DFT results

Within DFT (LDA), Ga<sub>2</sub>STe<sub>2</sub> in Imm2 is found to have a calculated smallest direct gap of 1.327 eV.
HgGaCl<sub>4</sub> in P-1 (2 GPa) was studied in B3PW91, where its calculated smallest direct gap equals 4.307 eV.
Sr3ZnTaNbO9 in P3m1 was studied in GW (G0W0@r2SCAN), where its calculated smallest direct gap equals 5.201 eV.
C<sub>10</sub>H<sub>5</sub>Cl<sub>2</sub>NO<sub>2</sub> in P-1 was studied in GW (G0W0@r2SCAN), where its calculated smallest direct gap equals 5.191 eV.
Pt<sub>3</sub>S<sub>5</sub>Se in R3 was studied in DFT-HSE06, where its calculated smallest direct gap equals 1.518 eV.
ordered In<sub>0.5</sub>Al<sub>0.5</sub>P<sub>0.5</sub>As<sub>0.5</sub> in Pmm2 (3 GPa) was studied in AM05, where its calculated smallest direct gap equals 1.310 eV.
Within DFT-HSE06, ordered In<sub>0.5</sub>Al<sub>0.25</sub>Ga<sub>0.25</sub>Se in P1 (under biaxial strain of -0.8% in the (010) plane) is found to have a calculated smallest direct gap of 1.292 eV.
MgCN<sub>2</sub> in R-3m (under biaxial strain of -0.5% in the (11-20) plane) was studied in DFT-PBEsol, where its calculated smallest direct gap equals 4.474 eV.
Measurements on unstrained In6S7 (P21/m) find a band gap of 0.75 eV (intrinsic dark conductivity). Within DFT-HSE06, In<sub>6</sub>S<sub>7</sub> in P2<sub>1</sub>/m (+1.6% uniaxial deformation along [010]) is found to have a calculated smallest direct gap of 0.821 eV.
Ga<sub>2</sub>AlB<sub>2</sub>As<sub>5</sub> in Cm (+1% (010) biaxial strain, out-of-plane dimension fixed) was studied in TPSS, where its calculated smallest direct gap equals 0.550 eV.
Mg<sub>2</sub>Cd<sub>4</sub>Se<sub>2</sub>S<sub>3</sub>Te in Cm (+3.6% [100]/[010] shear strain) was studied in DFT-r2SCAN, where its calculated smallest direct gap equals 1.335 eV.
Sc<sub>2</sub>CF<sub>2</sub> in R-3m was studied in DFT (LDA), where its calculated smallest direct gap equals 1.288 eV.
ordered Ga<sub>0.75</sub>Al<sub>0.25</sub>P<sub>0.25</sub>As<sub>0.75</sub> in P3m1 (under biaxial strain of +2% in the (10-10) plane) was studied in DFT-HSE06, where its calculated smallest direct gap equals 1.518 eV.
Within optB88-vdW, Bi4Te4SeS in P2/m is found to have a calculated smallest direct gap of 0.356 eV.
TiSi<sub>3</sub>C<sub>4</sub> in Amm2 was studied in sX-LDA, where its calculated smallest direct gap equals 2.275 eV.
Within r2SCANh, C<sub>6</sub>H<sub>5</sub>FN<sub>2</sub> in P-1 is found to have a calculated smallest direct gap of 4.512 eV.